DFT results

Measurements on AlIn3P4 (alloy, P63mc) find a band gap of 2.05 eV (nanostructure, 300 K, cathodoluminescence).
Q: What does PBE0 give for AlIn$_3$P$_4$ (aluminum indium phosphide) (P$\bar{4}$3m, #215)?
A: The calculated smallest direct gap is 2.706 eV.